Computed values

Within r²SCAN, LaTiGe₃ (space group No. 194) is found to have a pressure shift rate of the highest-frequency vibrational mode of 7.2 cm-1/GPa, a Grüneisen parameter γi of the highest-wavenumber mode of 2.39, a minimum mode Grüneisen parameter γ_min (ω ≥ 50 cm-1) of 0.8 and a K0 of 96 GPa.

Within r²SCAN+rVV10, Co(C2H8N2)(C2O4) (space group P-1) is found to have a pressure shift rate of the highest-frequency vibrational mode of 0.0 cm-1/GPa, a Grüneisen parameter γi of the highest-wavenumber mode of 0.00 and a K0 of 27 GPa.

NbMnGe (space group P-62m) was studied in r²SCAN, where its pressure shift rate of the highest-frequency vibrational mode equals 3.0 cm-1/GPa, its Grüneisen parameter γi of the highest-wavenumber mode equals 1.50, its minimum mode Grüneisen parameter γ_min (ω ≥ 50 cm-1) equals 0.8 and its K0 equals 152 GPa.

InGa2AlO6 (space group C2/c) was studied in r²SCAN, where its pressure shift rate of the highest-frequency vibrational mode equals 4.9 cm-1/GPa, its Grüneisen parameter γi of the highest-wavenumber mode equals 1.16, its minimum mode Grüneisen parameter γ_min (ω ≥ 50 cm-1) equals -1.4 and its K0 equals 179 GPa.

BaBPO5 (space group P3221) was studied in r²SCAN, where its pressure shift rate of the highest-frequency vibrational mode equals 5.4 cm-1/GPa, its Grüneisen parameter γi of the highest-wavenumber mode equals 0.40, its minimum mode Grüneisen parameter γ_min (ω ≥ 50 cm-1) equals -0.7 and its K0 equals 88 GPa.

Pd₂Si (space group No. 62) was studied in r²SCAN, where its pressure shift rate of the highest-frequency vibrational mode equals 4.0 cm-1/GPa, its Grüneisen parameter γi of the highest-wavenumber mode equals 1.76, its minimum mode Grüneisen parameter γ_min (ω ≥ 50 cm-1) equals 1.2 and its K0 equals 184 GPa.

Within r²SCAN, Sr₂AlO₃F (space group No. 129) is found to have a pressure shift rate of the highest-frequency vibrational mode of 2.8 cm-1/GPa, a Grüneisen parameter γi of the highest-wavenumber mode of 0.46, a minimum mode Grüneisen parameter γ_min (ω ≥ 50 cm-1) of 0.3 and a K0 of 117 GPa.

Within r²SCAN, ScPtSn (space group No. 189) is found to have a pressure shift rate of the highest-frequency vibrational mode of 3.7 cm-1/GPa, a Grüneisen parameter γi of the highest-wavenumber mode of 1.95, a minimum mode Grüneisen parameter γ_min (ω ≥ 50 cm-1) of 1.1 and a K0 of 126 GPa.

hexagonal GdInO₃ was studied in r²SCAN, where its pressure shift rate of the highest-frequency vibrational mode equals 5.2 cm-1/GPa, its Grüneisen parameter γi of the highest-wavenumber mode equals 1.27, its minimum mode Grüneisen parameter γ_min (ω ≥ 50 cm-1) equals -0.2 and its K0 equals 154 GPa.

Within r²SCAN+rVV10, C₈H₉F₈N₄NiSb (space group No. 129) is found to have a pressure shift rate of the highest-frequency vibrational mode of 7.0 cm-1/GPa, a Grüneisen parameter γi of the highest-wavenumber mode of 0.09, a minimum mode Grüneisen parameter γ_min (ω ≥ 50 cm-1) of -1.4 and a K0 of 43 GPa.

Hf₃GeN₂ (space group No. 194) was studied in r²SCAN, where its pressure shift rate of the highest-frequency vibrational mode equals 3.8 cm-1/GPa, its Grüneisen parameter γi of the highest-wavenumber mode equals 1.49, its minimum mode Grüneisen parameter γ_min (ω ≥ 50 cm-1) equals 1.49 and its K0 equals 206 GPa.

TeOF₂ (space group No. 4) was studied in r²SCAN+rVV10, where its pressure shift rate of the highest-frequency vibrational mode equals 0.4 cm-1/GPa, its Grüneisen parameter γi of the highest-wavenumber mode equals 0.01, its minimum mode Grüneisen parameter γ_min (ω ≥ 50 cm-1) equals -0.39 and its K0 equals 29 GPa.

Li₆CuB₄O₁₀ (space group No. 2) was studied in r²SCAN, where its pressure shift rate of the highest-frequency vibrational mode equals 7.3 cm-1/GPa, its Grüneisen parameter γi of the highest-wavenumber mode equals 0.26, its minimum mode Grüneisen parameter γ_min (ω ≥ 50 cm-1) equals -0.5 and its K0 equals 54 GPa.

Within r²SCAN+rVV10, Mg₄TeSe₃ (space group No. 160) is found to have a pressure shift rate of the highest-frequency vibrational mode of 8.2 cm-1/GPa, a Grüneisen parameter γi of the highest-wavenumber mode of 1.16, a minimum mode Grüneisen parameter γ_min (ω ≥ 50 cm-1) of -1.5 and a K0 of 47 GPa.

LaRu₂As₂ (space group No. 139) was studied in r²SCAN, where its pressure shift rate of the highest-frequency vibrational mode equals 2.1 cm-1/GPa, its Grüneisen parameter γi of the highest-wavenumber mode equals 0.76, its minimum mode Grüneisen parameter γ_min (ω ≥ 50 cm-1) equals -0.7 and its K0 equals 99 GPa.

LaIn₃ (space group No. 221) was studied in r²SCAN, where its pressure shift rate of the highest-frequency vibrational mode equals 4.8 cm-1/GPa, its Grüneisen parameter γi of the highest-wavenumber mode equals 1.80, its minimum mode Grüneisen parameter γ_min (ω ≥ 50 cm-1) equals 1.8 and its K0 equals 54 GPa.

In₃CrF₆ (space group No. 148) was studied in r²SCAN+U, where its pressure shift rate of the highest-frequency vibrational mode equals 3.0 cm-1/GPa, its Grüneisen parameter γi of the highest-wavenumber mode equals 0.15, its minimum mode Grüneisen parameter γ_min (ω ≥ 50 cm-1) equals -0.34 and its K0 equals 25 GPa.

Within r²SCAN, CrB-type YSi is found to have a pressure shift rate of the highest-frequency vibrational mode of 6.9 cm-1/GPa, a Grüneisen parameter γi of the highest-wavenumber mode of 1.91, a minimum mode Grüneisen parameter γ_min (ω ≥ 50 cm-1) of 1.2 and a K0 of 93 GPa.

Within r²SCAN, WFe₂ Laves phase is found to have a pressure shift rate of the highest-frequency vibrational mode of 2.8 cm-1/GPa, a Grüneisen parameter γi of the highest-wavenumber mode of 1.45, a minimum mode Grüneisen parameter γ_min (ω ≥ 50 cm-1) of 0.2 and a K0 of 226 GPa.

TaPd₅Cu₂ (space group No. 139) was studied in r²SCAN, where its pressure shift rate of the highest-frequency vibrational mode equals 2.9 cm-1/GPa, its Grüneisen parameter γi of the highest-wavenumber mode equals 2.51, its minimum mode Grüneisen parameter γ_min (ω ≥ 50 cm-1) equals 1.8 and its K0 equals 193 GPa.

CuAu-I-type Ga₂SbAs was studied in r²SCAN+rVV10, where its pressure shift rate of the highest-frequency vibrational mode equals 4.6 cm-1/GPa, its Grüneisen parameter γi of the highest-wavenumber mode equals 1.17, its minimum mode Grüneisen parameter γ_min (ω ≥ 50 cm-1) equals -1.5 and its K0 equals 64 GPa.

Within r²SCAN, full-Heusler Ni₂HfSn is found to have a pressure shift rate of the highest-frequency vibrational mode of 2.4 cm-1/GPa, a Grüneisen parameter γi of the highest-wavenumber mode of 2.32, a minimum mode Grüneisen parameter γ_min (ω ≥ 50 cm-1) of 2.1 and a K0 of 169 GPa.

Hg3BeTe4 (space group I-42m) was studied in r²SCAN+rVV10, where its pressure shift rate of the highest-frequency vibrational mode equals 16.5 cm-1/GPa, its Grüneisen parameter γi of the highest-wavenumber mode equals 1.85, its minimum mode Grüneisen parameter γ_min (ω ≥ 50 cm-1) equals 1.4 and its K0 equals 47 GPa.

antifluorite Mg2Sn (space group Fm-3m) was studied in r²SCAN, where its pressure shift rate of the highest-frequency vibrational mode equals 6.8 cm-1/GPa, its Grüneisen parameter γi of the highest-wavenumber mode equals 1.40, its minimum mode Grüneisen parameter γ_min (ω ≥ 50 cm-1) equals 1.4 and its K0 equals 46 GPa. In the lab, it shows a bulk modulus of 41.66 GPa (298 K, adiabatic).

Within r²SCAN, BaZrN₂ (space group No. 129) is found to have a pressure shift rate of the highest-frequency vibrational mode of 5.2 cm-1/GPa, a Grüneisen parameter γi of the highest-wavenumber mode of 0.78, a minimum mode Grüneisen parameter γ_min (ω ≥ 50 cm-1) of -0.02 and a K0 of 106 GPa.

chalcopyrite CuInTe₂ was studied in r²SCAN+rVV10, where its pressure shift rate of the highest-frequency vibrational mode equals 6.3 cm-1/GPa, its Grüneisen parameter γi of the highest-wavenumber mode equals 1.89, its minimum mode Grüneisen parameter γ_min (ω ≥ 50 cm-1) equals -0.5 and its K0 equals 52 GPa. When CuInTe2 (I-42d) is measured, the bulk modulus is 45 GPa (at room temperature).

Aurivillius-phase BaBi₂Ta₂O₉ (space group No. 139) was studied in r²SCAN, where its pressure shift rate of the highest-frequency vibrational mode equals 5.2 cm-1/GPa, its Grüneisen parameter γi of the highest-wavenumber mode equals 0.84, its minimum mode Grüneisen parameter γ_min (ω ≥ 50 cm-1) equals 0.2 and its K0 equals 126 GPa.

Within r²SCAN, NbRu (space group No. 123) is found to have a pressure shift rate of the highest-frequency vibrational mode of 2.1 cm-1/GPa, a Grüneisen parameter γi of the highest-wavenumber mode of 3.40, a minimum mode Grüneisen parameter γ_min (ω ≥ 50 cm-1) of 3.4 and a K0 of 248 GPa.

Within r²SCAN+rVV10, In₄Se₃S₂ (space group No. 12) is found to have a pressure shift rate of the highest-frequency vibrational mode of 4.5 cm-1/GPa, a Grüneisen parameter γi of the highest-wavenumber mode of 0.86, a minimum mode Grüneisen parameter γ_min (ω ≥ 50 cm-1) of 0.46 and a K0 of 49 GPa.

Within r²SCAN, D019 Ti₃In is found to have a pressure shift rate of the highest-frequency vibrational mode of 2.7 cm-1/GPa, a Grüneisen parameter γi of the highest-wavenumber mode of 1.16, a minimum mode Grüneisen parameter γ_min (ω ≥ 50 cm-1) of 0.8 and a K0 of 116 GPa.

SrAlSi (space group No. 187) was studied in r²SCAN, where its pressure shift rate of the highest-frequency vibrational mode equals 7.9 cm-1/GPa, its Grüneisen parameter γi of the highest-wavenumber mode equals 0.96, its minimum mode Grüneisen parameter γ_min (ω ≥ 50 cm-1) equals 0.96 and its K0 equals 53 GPa.

Cu₂GeS₃ (space group No. 44) was studied in r²SCAN, where its pressure shift rate of the highest-frequency vibrational mode equals 6.5 cm-1/GPa, its Grüneisen parameter γi of the highest-wavenumber mode equals 1.34, its minimum mode Grüneisen parameter γ_min (ω ≥ 50 cm-1) equals -0.9 and its K0 equals 82 GPa.